DFT results

At the r2SCAN meta-GGA level, Ba2ThTa2N6 (space group I4/mmm) shows a volume of 16.2 Å³ per atom.

At the r2SCAN meta-GGA level, Cs2MnN4Re (space group Cmc21, No. 36) shows a heat of formation of -0.43 eV per atom.

According to r2SCAN meta-GGA, RhSe6Ti3 (space group R-3, No. 148) has a D_calc of 6.03 g/cm³, an E_compound − E_competing phases of 11 meV atom⁻¹, an atomisation energy per atom of 4.63 eV per atom and a Fermi-level density of states of 0.58 per eV per atom.

At the an estimate of Ce³⁺'s light (r²SCAN+U ΔSCF and a learned potential's force constants, scaled to measurement) level, BaC2N4Sr (space group P4/nbm, No. 125) shows an estimated Ce³⁺ 5d→4f emission energy of 2.24 eV.

At the r2SCAN meta-GGA level, Po3Y2 (space group Fddd, No. 70) shows a D_calc of 7.11 g/cm³, an E_compound − E_competing phases of -85 meV atom⁻¹ and an atomisation energy per atom of 4.33 eV per atom.

According to r2SCAN meta-GGA, the (30-1) surface of high-temperature YBO3 (space group C2/c) has a surface energy per unit area of 0.69 J/m².

At the r²SCAN+U level, FeLi4NiO10Sc4 (space group C2/c, No. 15) shows a heat of formation of -2.91 eV per atom.

At the the study of doping limits (r²SCAN, against HSE06's band edges) level, Cd2CuGaTe4 (space group I-42m, No. 121) shows a CBM energy minus n-type Fermi-level pinning energy of 0.37 eV and a p-type doping limit above the VBM of 0.23 eV.

According to r²SCAN+rVV10, a Ni2Se3Ta(10-1) slab (space group P21/m, No. 11) has a surface energy per unit area of 0.19 J/m².

At the r²SCAN+rVV10 level, BeS3Zn2 (space group Cc, No. 9) shows a volume of 17.6 Å³ per atom.

At the r2SCAN meta-GGA level, Cu2Hf3Sn (space group Cmcm, No. 63) (NSP calculation) shows a heat of formation of -0.14 eV per atom.

According to r²SCAN+rVV10, a Cl6MgZn2(11-23) slab (space group P-31m, No. 162) has a surface energy per unit area of 0.25 J/m².

At the r2SCAN meta-GGA level, GeOsSe (space group Pmn21, No. 31) shows a magnetization M of 0.00 μB/atom.

At the r2SCAN meta-GGA level, a Co3GeMn2(010) slab (space group Cmmm, No. 65) shows a surface energy per unit area of 1.70 J/m².

At the r²SCAN+rVV10 level, AlAs3In2 (space group Cmc21, No. 36) shows a volume of 26.1 Å³ per atom.

According to r²SCAN+rVV10, Zn3AsTe2 (space group P-3m1) has a magnetization M of 0.00 μB/atom.